When wurtzite cadmium selenide is calculated with r²SCAN+D3(BJ), the average volume per atom is 28.3 A^3/atom. Experimentally, it has a volume of 28.05 Å³/atom (diffraction). We ran DFT-PBE on I2N2Pd3Y in Cc (-4.5% biaxial strain in the (001) plane) and found that its average volume per atom is 21.9 A^3/atom. When HgPbS2 in R3m (at 1.5 GPa) is calculated with DFT (LDA), the average volume per atom is 21.8 A^3/atom. When magnesium cobaltite (MgCo2O4) in Pmmn (-2.4% biaxial strain in the (100) plane) is calculated with DFT-PBE, the average volume per atom is 9.4 A^3/atom. When GaP2Tl in R3m is calculated with MACE-MPA-0 (machine-learned potential), the average volume per atom is 24.2 A^3/atom. When cubic germanium selenide is calculated with DFT-r2SCAN, the average volume per atom is 22.2 A^3/atom. When GeSe (Pnma) is measured, the volume is 22.57 Å³/atom (diffraction). We ran DFT-PBE on CsCl-type ruthenium monosilicide in Pm-3m and found that its average volume per atom is 12.6 A^3/atom. When Br2O2PbZr in P4mm is calculated with PBE+D3(BJ), the average volume per atom is 20.5 A^3/atom.